Simulation summary

yttrium lutetium scandium oxide Y₂LuScO₆ (P3m1, No. 156), ordered P3m1 structure with 40% unlike-atom pairs | PBE | energy relative to the P3m1 order with 20% unlike pairs: -4.184 meV/atom
intermetallic NaPt₃Al (P6/mmm, No. 191), +1% strain applied along the [0001] axis | PET-OMAD-S (machine-learned potential) | volume: 16.9 Å³ per atom
GaB₃N₂P₂ (Imm2, No. 44) | GFN1-xTB (tight binding) | volume: 14.0 Å³ per atom
Hf2VNbN4 (P-6m2) | PBEsol | density of states within about 0.2 eV of the Fermi level: 0.456 states/eV per atom
zinc blende GaAs | PW91 | volume: 23.7 Å³ per atom [measured: volume = 22.59 Å³/atom (diffraction)]
zirconium tungsten carbide ZrWC₂ (P6̄m2, No. 187), +1.2% (0001) biaxial strain | r²SCAN | density of states within about 0.2 eV of the Fermi level: 0.581 states/eV per atom | mean Fermi velocity: 2.995 10⁵ m/s | energy relative to the unstrained cell: 5.999 meV/atom | mean in-plane stress, positive in tension: 6.943 GPa
intermetallic RhNiAl₂ (P4/mmm, No. 123), at a pressure of 3 GPa | PBE | volume: 12.6 Å³ per atom
SnSi₃C₂Ge₂ (P3m1, No. 156) | GFN1-xTB (tight binding) | lowest optical phonon at the zone centre (negative if imaginary): 48.60 cm⁻¹
SnCd₂GeO₆ (R3, No. 146), +0.8% (0001) biaxial strain | PBE | strain normal to the (0001) plane: -0.710 %
B1 YS | PBE | bulk modulus: 95 GPa [measured: bulk modulus = 96.95 GPa]
Ga₈Se₅S₃ (P3m1, No. 156), +1% (0001) biaxial strain | r2SCAN+D3(BJ) | theoretical band gap: 1.36 eV
SnGe₃O₈ (Pmmm, No. 47), -1.5% (001) biaxial strain | PBE | lattice constant a: 2.950 Å | lattice constant b: 6.363 Å | lattice constant c: 6.535 Å | density: 6.289 g/cm³ | mean distance to the nearest neighbour: 1.905 Å | shortest distance from Ge to its first shell of neighbours: 1.848 Å
ZrHf3Si4 (Cmc21), Cmc21 order with 40% unlike pairs | r²SCAN | energy of formation: -0.89 eV per atom
α-Cr | LDA | density of states within about 0.2 eV of the Fermi level: 0.697 states/eV per atom | mean Fermi velocity: 5.420 10⁵ m/s
zirconium iodide ZrI₂, two-dimensional crystal | PET-MAD-S 1.6 (machine-learned potential) | energy of formation: -1.18 eV per atom
Cr7SbO12 (Cm) | r²SCAN | net moment: 1.05 μB per atom
MgCd₃Se₂Te₂ (P3m1, No. 156) | SevenNet-l3i5+D3(BJ) (machine-learned potential) | energy of formation: -0.56 eV per atom
Ti₄HfS₃Se₇ (P3m1, No. 156), +2.4% biaxial strain parallel to (0001), zero out-of-plane strain | r²SCAN | density of states within about 0.4 eV of the Fermi level: 0.184 states/eV per atom
ZnSiO₃ (R32, No. 155), +3% strain applied along the [112̄0] axis | PBE | theoretical band gap: 3.05 eV
WNb₂CN₂ (Imm2, No. 44) | SevenNet-l3i5 (machine-learned potential) | energy of formation: -0.58 eV per atom
GaBiSe₂Te (P3m1, No. 156) | r2SCAN+D3(BJ) | energy of formation: -0.34 eV per atom
Co₂KSbAs (I4mm, No. 107) | PBEsol | lattice constant a: 3.791 Å | lattice constant c: 14.28 Å | density: 5.725 g/cm³ | mean distance to the nearest neighbour: 2.523 Å | shortest distance from Sb to its first shell of neighbours: 2.469 Å | longest distance from Sb to its first shell of neighbours: 2.469 Å
zinc mercury telluride ZnHgTe₂ (P4̄m2, No. 115) | PBEsol | density: 6.940 g/cm³ | mean distance to the nearest neighbour: 2.688 Å | lattice constant a: 4.439 Å | lattice constant c: 6.330 Å | mean distance from the Zn site to its 4 nearest neighbours: 2.648 Å
AlInNSb (Cm, No. 8), with the lattice vectors of InGaNSb | PBE | mean distance to the nearest neighbour: 2.014 Å | mean distance from the Al site to its first shell of neighbours: 1.846 Å
Mg₈S₄Se₃Te (P3m1, No. 156), +2.25% (0001) biaxial strain | PBE | volume: 26.4 Å³ per atom
SiGe (Iba2) | LDA | density of states within about 0.2 eV of the Fermi level: 0.186 states/eV per atom
barium cadmium phosphide BaCd₂P₂ (P3̄m1, No. 164), -0.5% (112̄0) biaxial strain | PBE | hole mass (harmonic mean over directions): 0.172 m_e | energy relative to the unstrained cell: 0.472 meV/atom | mean in-plane stress, positive in tension: -0.547 GPa
ZnGeN₂ (R3m, No. 160) | PET-OMAD-S+D3(BJ) (machine-learned potential) | bulk modulus: 167 GPa
rock-salt AgCl (Fm-3m), at 2 GPa | PBEsol | theoretical smallest direct gap: 3.154 eV [measured: AgCl (Fm-3m) at ambient pressure: smallest direct gap = 5.15 eV]
In₄PAs₂Sb (Pm, No. 6) | PBE | density: 5.202 g/cm³ | mean distance to the nearest neighbour: 2.662 Å
InN (F-43m), -3% biaxial strain in the (001) plane | PBE+D3(BJ) | energy relative to the unstrained cell: 12.37 meV/atom | mean in-plane stress, positive in tension: -4.306 GPa
Al₃Ga₂N₂As₃ (Cm, No. 8) | PBE | energy of formation: -0.43 eV per atom